compound & space group & system & method & remark & result & experiment \\
\hline
1T-TaSe2 & P-3m1, No. 164 & -1% biaxial strain in the (0001) plane & rev-vdW-DF2 & - & unit-cell parameter a 3.434 Å; c-axis lattice parameter 6.310 Å; ρ 8.731 g cm⁻³; mean NN distance 2.600 Å; minimum distance from Ta to its nearest neighbors 2.600 Å; distance from tantalum to the furthest atom in its first coordination sphere 2.600 Å & unstrained TaSe2 (1T, P-3m1): density 8.569 g/cm³; unstrained TaSe2 (P-3m1): a = 3.475, c = 6.278 Å (powder XRD) \\
TiO2 & Pca21, No. 29 & on the lattice of ZrO2 & DFT (PBEsol) & - & mean NN distance 1.862 Å; average Ti-site bond length (7 nearest neighbors) 2.143 Å & - \\
ordered PdGe0.4Si0.6 & C2/m, No. 12 & at 2 GPa & DFT (PBEsol) & - & unit-cell parameter a 12.82 Å; lattice parameter b 3.861 Å; c-axis lattice parameter 6.704 Å; ρ 8.313 g cm⁻³; mean NN distance 2.424 Å; minimum distance from Pd to its nearest neighbors 2.353 Å & - \\
gray antimony (Sb) & - & at 8 GPa & DFT (PBEsol) & doubtful & electronic density of states near the Fermi level (within about 0.2 eV) 0.193 states/eV per atom & - \\
Ta2NbN3 & Cm, No. 8 & -2% biaxial strain in the (001) plane & DFT (PBEsol) & - & distance from tantalum to the furthest atom in its first coordination sphere 2.241 Å; out-of-plane strain normal to (001) 1.205 % & - \\
ordered Sc0.5In0.5N & R-3m, No. 166 & +2% biaxial strain in the (10-10) plane, other dimensions held & DFT (PBEsol) & - & frequency of the lowest Γ-point optical mode (negative values denote imaginary frequencies) 115.0 cm⁻¹ & - \\
BaPbSr2Hf4O12 & I4/mmm, No. 139 & - & r2SCAN meta-GGA & doubtful & hole effective mass (harmonic mean over directions) 1.409 mₑ & - \\
marcasite RuP2 & - & - & DFT (PBEsol) & - & ρ 6.318 g cm⁻³; mean NN distance 2.270 Å; unit-cell parameter a 5.102 Å; lattice parameter b 5.869 Å; c-axis lattice parameter 2.862 Å; average P-site bond length (6 nearest neighbors) 2.503 Å & density 6.256 g/cm³ (loellingite, 298 K), a = 5.117, b = 5.891, c = 2.871 Å (diffraction, on the paper's own axes) \\
HfTi2N3 & Immm, No. 71 & -1.2% uniaxial strain along [100] & DFT (PBE) & - & volume 10.3 A^3/atom & - \\
ordered W0.75Mo0.25O3 & Pmm2, No. 25 & -0.8% biaxial strain in the (001) plane & DFT (PBEsol) & - & frequency of the lowest Γ-point optical mode (negative values denote imaginary frequencies) -193.4 cm⁻¹ & - \\
NaFeZr2O6 & Amm2, No. 38 & - & DFT (PBEsol) & not the ground state; doubtful & hole effective mass (harmonic mean over directions) 2.102 mₑ & - \\
ordered Ta0.5Nb0.5WSe4 & Pmm2, No. 25 & +1.6% biaxial strain in the (010) plane & rev-vdW-DF2 & - & unit-cell parameter a 3.427 Å; lattice parameter b 12.87 Å; c-axis lattice parameter 5.945 Å; ρ 8.063 g cm⁻³; mean NN distance 2.583 Å; minimum distance from Ta to its nearest neighbors 2.584 Å & - \\